Calculated properties

r²SCAN predicts that ordered Ga0.75Al0.25As in P3m1, trigonal has a volume of 22.8 Å³/atom. rigid-ion Morse (force field) predicts that ZrTiO4 in Pmc21 has a volume of 19.0 Å³/atom. PBE predicts that Pb3Si5 in Pmm2 (+1% biaxial strain in the (001) plane) has a volume of 27.7 Å³/atom. PET-OMat-S (machine-learned potential) gives Au2LiSb2 in I4/mmm, tetragonal a volume of 25.3 Å³/atom. PBEsol predicts that Sn4Ge3C in P-43m has a volume of 24.9 Å³/atom. LDA gives InAuRb2I6 in Fm-3m, cubic a volume of 38.4 Å³/atom. PET-OMAD-S+D3(BJ) (machine-learned potential) predicts that Mg4H2O5 in P-3m1 (+1.5% uniaxial strain along [1-100]) has a volume of 8.4 Å³/atom. LDA predicts that CdZn3Se2Te2 in Pm (at 1 GPa) has a volume of 25.2 Å³/atom. PBEsol gives CaC6 in Pm-3m, cubic a volume of 8.6 Å³/atom. PET-MAD-S 1.6+D3(BJ) (machine-learned potential) gives CuNa2CsTe2 in P4mm, tetragonal a volume of 35.5 Å³/atom. PBE gives Zr2BaPbO6 in P4/mmm, tetragonal (+1% uniaxial strain along [100]) a volume of 15.0 Å³/atom. PBE+U predicts that Gd3O4Br in Cmcm, orthorhombic has a volume of 18.6 Å³/atom. MACE-MPA-0 (machine-learned potential) gives Ti2NbHfO8 in Pmmm, orthorhombic a volume of 11.7 Å³/atom. PBEsol gives ordered Ta0.25Nb0.75C in Pmmm, orthorhombic a volume of 11.0 Å³/atom. optB88-vdW predicts that Li2K4AsP in Amm2, orthorhombic has a volume of 29.2 Å³/atom. PET-OMAD-S+D3(BJ) (machine-learned potential) predicts that niobium oxytrichloride (NbOCl3) in P42/mnm, tetragonal (-3.6% biaxial strain in the (001) plane) has a volume of 20.0 Å³/atom. Experiment gives unstrained NbOCl3 (P42/mnm) a volume of 23.40 Å³/atom (diffraction).